Simulation summary

We ran r²SCAN+D3(BJ) on rhombohedral CdCl2 (R-3m) and found that its formation energy per atom is -1.38 eV per atom. In experiments on CdCl2 (R-3m), the formation enthalpy is -391.5 kJ/mol (298 K).
When rhombohedral Li2MgAg4Zn (R-3m) is calculated with DFT (r2SCAN) (remark: doubtful: it includes the strain energy of another functional's geometry), the formation energy per atom is -0.16 eV per atom.
When tetragonal LaNi2SnSi (I4mm) is calculated with DFT (r2SCAN), the formation energy per atom is -0.64 eV per atom.
When half-Heusler TiNiSi is calculated with DFT-PBEsol (remark: doubtful: it includes the strain energy of another functional's geometry), the formation energy per atom is -0.81 eV per atom.
When Nb4SiCN2 (I4/mmm) is calculated with revPBE, the formation energy per atom is -0.42 eV per atom.
We ran revTPSS on Pt6NiIrSi8 (Cm) (remark: doubtful: it includes the strain energy of another functional's geometry) and found that its formation energy per atom is -0.70 eV per atom.
When L12 FeNi3 is calculated with MACE-MPA-0 (machine-learned potential), the formation energy per atom is -0.09 eV per atom.
We ran vdW-DF-cx on rhombohedral ZnSiN2 (R3m) (remark: doubtful: it includes the strain energy of another functional's geometry) and found that its formation energy per atom is -0.76 eV per atom.
When CaInAlO4 (R3m) is calculated with MACE-MPA-0 (machine-learned potential), the formation energy per atom is -2.53 eV per atom.
When orthorhombic Ti3CoPt2GeSi2 (Amm2) is calculated with DFT-PBE, the formation energy per atom is -0.81 eV per atom.
When trigonal Hf2CrN3 (P-3m1) is calculated with DFT-PBE, the formation energy per atom is -1.29 eV per atom.
We ran DFT-PBE on tetragonal SnSiO4 (I4_1/amd) and found that its formation energy per atom is -2.06 eV per atom.
We ran rev-vdW-DF2 on NiPt3O8 (P-3m1) and found that its formation energy per atom is -0.65 eV per atom.
When orthorhombic Ti3Sn is calculated with DFT-PBEsol, the formation energy per atom is -0.36 eV per atom.
When tetragonal MgSn2PbO4 (I4mm) is calculated with SevenNet-l3i5+D3(BJ) (machine-learned potential), the formation energy per atom is -1.53 eV per atom.
When trigonal Zr2NbMn8Al (P3m1) is calculated with SevenNet-0 (machine-learned potential), the formation energy per atom is -0.20 eV per atom.
We ran DFT (r2SCAN) on BaSrAl4Ga4 (C2/m) (remark: doubtful: it includes the strain energy of another functional's geometry) and found that its formation energy per atom is -0.43 eV per atom.
When an isolated sheet of monoclinic Mo3ReS5Te3 (Cm) (layer count 1) is calculated with rev-vdW-DF2 (remark: doubtful: it includes the strain energy of another functional's geometry), the formation energy per atom is -0.45 eV per atom.
When alpha-SnSe (Pnma) is calculated with DFT (LDA) (remark: doubtful: it includes the strain energy of another functional's geometry), the formation energy per atom is -0.38 eV per atom. Experiment gives it a formation enthalpy of -88.7 kJ/mol (298.15 K).
We ran DFT-PBE on orthorhombic Li4H3ZnN3 (Imm2) and found that its formation energy per atom is -0.45 eV per atom.
When orthorhombic BaSi (Cmcm) is calculated with PBE+D3 (remark: doubtful: it includes the strain energy of another functional's geometry), the formation energy per atom is -0.47 eV per atom. Experimentally, it has a formation enthalpy of -0.519 eV per atom (give or take 0.03, by Knudsen effusion).
When tetragonal MnFeCo (I4mm) is calculated with DFT-PBEsol, the formation energy per atom is 0.08 eV per atom.
We ran LAK on rhombohedral In4AlP5 (R3m) (remark: doubtful: it includes the strain energy of another functional's geometry) and found that its formation energy per atom is -0.49 eV per atom.
When monoclinic In6Te2SeS3 (Cm) is calculated with r²SCAN+D4, the formation energy per atom is -0.61 eV per atom.